Simulation summary

| formula | symmetry | case | functional | remark | result | experiment |
|---|---|---|---|---|---|---|
| In7P4As3 | Cm | indium-site mercury (site 3 of 7), doped with 7.14% mercury | DFT-HSE06 | - | computed largest spacing between adjacent energy levels near the Fermi level 0.748 eV; computed highest occupied to lowest unoccupied eigenvalue gap 0.000 eV | - |
| Rb2PoCl6 | I4/m | polonium-site vanadium, on 1 of 4 sublattice sites | DFT-HSE06 | doubtful | computed largest spacing between adjacent energy levels near the Fermi level 2.118 eV | - |
| In2Ga2AlAs5 | I-4m2 | - | GW (G0W0 from r2SCAN) | - | computed largest spacing between adjacent energy levels near the Fermi level 1.175 eV; computed highest occupied to lowest unoccupied eigenvalue gap 1.175 eV | - |
| In4Al3P6As | R3m | neutral P-on-In antisite (site 2 of 4), 42-atom cell | r2SCAN+D3(BJ)-ATM | - | computed largest spacing between adjacent energy levels near the Fermi level 0.385 eV; computed highest occupied to lowest unoccupied eigenvalue gap 0.385 eV | - |
| Zn2SnSe4 | P-42m | - | DFT-PBEsol | - | computed largest spacing between adjacent energy levels near the Fermi level 0.346 eV; computed highest occupied to lowest unoccupied eigenvalue gap 0.346 eV | - |
| SrBi2O4 | C2/m | strontium-site calcium, on 1 of 4 sublattice sites | SOGGA | - | computed largest spacing between adjacent energy levels near the Fermi level 2.568 eV; computed highest occupied to lowest unoccupied eigenvalue gap 2.568 eV | - |
| monoclinic NiWO4 | - | - | r2SCAN+rVV10 | not the ground state | computed largest spacing between adjacent energy levels near the Fermi level 1.806 eV; computed highest occupied to lowest unoccupied eigenvalue gap 1.806 eV | band gap 3.0 eV (monoclinic wolframite, powder, 300 K, optical absorption) |
| CaCr2Se4 | P2/m | - | PBE0 | - | computed largest spacing between adjacent energy levels near the Fermi level 1.734 eV; computed highest occupied to lowest unoccupied eigenvalue gap 1.734 eV; largest atomic spin magnetic moment 3.168 Bohr magnetons | - |
| SiO2 | P6_322 | silicon-site selenium, on 1 of 12 sublattice sites | DFT-PBEsol | - | computed largest spacing between adjacent energy levels near the Fermi level 3.705 eV; computed highest occupied to lowest unoccupied eigenvalue gap 3.705 eV | undoped SiO2 (quartz, P3121): band gap 9.0 eV (approximate) |
| MgLa2GeO6 | R-3 | Au substituting for Mg, 1 in 7 | DFT-HSE06 | - | computed largest spacing between adjacent energy levels near the Fermi level 2.780 eV; computed highest occupied to lowest unoccupied eigenvalue gap 1.286 eV; net spin magnetic moment per cell 1 Bohr magnetons; largest atomic spin magnetic moment 0.547 Bohr magnetons | - |
| MgCdZn6S8 | P-42m | neutral Zn vacancy (site 2 of 3), 32-atom cell | r2SCANh | doubtful: the moment doesn't fit the electron count, so bands are partly filled on this k-mesh | computed largest spacing between adjacent energy levels near the Fermi level 2.430 eV; computed highest occupied to lowest unoccupied eigenvalue gap 0.000 eV; net spin magnetic moment per cell 1.75 Bohr magnetons; largest atomic spin magnetic moment 0.266 Bohr magnetons | - |
| W2Mo2SSe7 | P3m1 | tungsten-site iron (site 2 of 2), on 1 of 6 sublattice sites | rev-vdW-DF2 | - | computed largest spacing between adjacent energy levels near the Fermi level 0.267 eV; computed highest occupied to lowest unoccupied eigenvalue gap 0.000 eV | - |
| chalcopyrite MgSiP2 | I-42d | - | DFT-HSE06 | - | computed largest spacing between adjacent energy levels near the Fermi level 2.022 eV; computed highest occupied to lowest unoccupied eigenvalue gap 2.022 eV | band gap 2.2 eV |
| grossite (CaAl4O7) | - | - | rMS-RPBEl | - | computed largest spacing between adjacent energy levels near the Fermi level 4.702 eV; computed highest occupied to lowest unoccupied eigenvalue gap 4.702 eV | - |
| KBaVF6 | P3m1 | neutral fluorine monovacancy (site 2 of 2), periodic cell with 27 atoms | DFT-HSE06 | doubtful | computed largest spacing between adjacent energy levels near the Fermi level 3.078 eV | - |
| NaAlI4 | I-4 | Ga substituting for Al, 1 in 8 | DFT-PBEsol | - | computed largest spacing between adjacent energy levels near the Fermi level 3.131 eV; computed highest occupied to lowest unoccupied eigenvalue gap 3.131 eV | - |
| PtSi3As2 | P1 | - | evGW@r2SCAN | - | computed largest spacing between adjacent energy levels near the Fermi level 0.975 eV; computed highest occupied to lowest unoccupied eigenvalue gap 0.975 eV | - |
| rhombohedral LaGaO3 | - | - | DFT-HSE06 | - | computed largest spacing between adjacent energy levels near the Fermi level 5.506 eV; computed highest occupied to lowest unoccupied eigenvalue gap 5.506 eV | LaGaO3 (Pnma): band gap 4.4 eV |
| ordered Sc0.125In0.875N | C2/m | - | r2SCAN+rVV10 | - | computed largest spacing between adjacent energy levels near the Fermi level 0.816 eV; computed highest occupied to lowest unoccupied eigenvalue gap 0.816 eV | - |
| geikielite (MgTiO3) | R-3 | Ge substituting for O, 1 in 24 | DFT (LDA) | - | computed largest spacing between adjacent energy levels near the Fermi level 2.182 eV; computed highest occupied to lowest unoccupied eigenvalue gap 0.701 eV | undoped MgTiO3 (geikielite, R-3): band gap 3.7 eV |
| Sr2NiPoO6 | C2/m | - | DFT-HSE06 | - | computed largest spacing between adjacent energy levels near the Fermi level 0.271 eV; computed highest occupied to lowest unoccupied eigenvalue gap 0.271 eV | - |
| Al2CO | I-42d | neutral hydrogen interstitial, periodic cell with 32 atoms | DFT-HSE06 | - | computed largest spacing between adjacent energy levels near the Fermi level 2.636 eV; computed highest occupied to lowest unoccupied eigenvalue gap 0.000 eV | - |
| Ruddlesden-Popper Sr2TiO4 | I4/mmm | Se substituting for O (next to 1 Ti), 12.5% Se | DFT-HSE06 | - | computed largest spacing between adjacent energy levels near the Fermi level 3.227 eV; computed highest occupied to lowest unoccupied eigenvalue gap 3.227 eV | undoped Sr2TiO4 (Ruddlesden-Popper n=1 layered perovskite, tetragonal, I4/mmm): band gap 3.33 eV (powder, UV-Vis diffuse reflectance) |
| Zn3Al2Sn3N8 | P-4 | neutral interstitial aluminum, periodic cell with 32 atoms | DFT-HSE06 | - | computed largest spacing between adjacent energy levels near the Fermi level 0.745 eV; computed highest occupied to lowest unoccupied eigenvalue gap 0.000 eV | - |